DFT results

* As₄SO₇ (P1̄), at 3 GPa: SOGGA (remark: doubtful) harmonic average of the effective mass of holes over crystal directions 1.107 mₑ
* In₅Ni (P4/mmm): LDA electronic density of states near the Fermi level (within about 0.2 eV) 0.545 states/eV per atom
* tetragonal WNiSr₂O₆: r2SCAN maximum atom-resolved spin moment 1.687 Bohr magnetons; vs experiment: ordered moment 1.9 μB (tetragonal B-site ordered double perovskite, for Ni, 1.5 K, neutron powder diffraction)
* Ni₄VHf (Pmmn): r2SCAN electronic density of states near the Fermi level (within about 0.4 eV) 0.665 states/eV per atom
* TbPdAl5 (P4/mmm): PBEsol frequency of the lowest Γ-point optical mode (negative values denote imaginary frequencies) 128.7 1/cm
* ScGaCu₂S₄ (I4̄): MACE-MPA-0 (machine-learned potential) (remark: without LO-TO splitting) top zone-centre optical mode 333 1/cm
* Cd₅MgS₆ (C222): r2SCAN polycrystalline transverse sound velocity 2.018 km s⁻¹, Debye temperature derived from elastic moduli 231.8 K
* Rh₄MnTi₅ (P4/mmm): HSE06 electronic density of states near the Fermi level (within about 0.2 eV) 0.370 states/eV per atom
* ScInGe₂O₇ (C2): PBEsol (remark: without LO-TO splitting) top zone-centre optical mode 961 1/cm
* C11b AlCr₂, at 4 GPa: PBEsol+DMFT long-time d-shell moment in the paramagnet (maximum over sites) 0.263 Bohr magnetons, largest instantaneous d-shell magnetic moment 1.937 Bohr magnetons, quasi-particle mass in units of the bare band mass 1.316
* Al₂Ni₅Cu (I4/mmm): EAM (force field) V/N 12.2 Å³ per atom
* In₃AsSb₂ (P3̄m1), +1.6% uniaxial strain along [0001], other dimensions held: r2SCAN mean NN distance 2.955 angstrom, minimum distance from Sb to its nearest neighbors 3.016 angstrom, longest Sb bond length in the first coordination shell 3.125 angstrom
* PtSnTiS₆ (R3): r2SCAN+D3(BJ) lattice constant a 6.122 angstrom, c 17.24 angstrom, density 4.934 g/cm³, mean NN distance 2.412 angstrom
* CdNiMg₂ (Fm3̄m): LDA electronic density of states near the Fermi level (within about 0.2 eV) 0.373 states/eV per atom, average Fermi velocity 8.853 10⁵ m/s, Voigt–Reuss–Hill shear modulus 32.28 GPa, E_VRH 86.10 GPa, c11 100.4 GPa, c12 79.00 GPa
* SnPtO4 (I41md): r2SCAN calculated bandgap energy 1.17 eV
* PdAu8 (I4/mmm): LDA (remark: doubtful: it includes the strain energy of another functional's geometry) ΔHf -0.01 eV/atom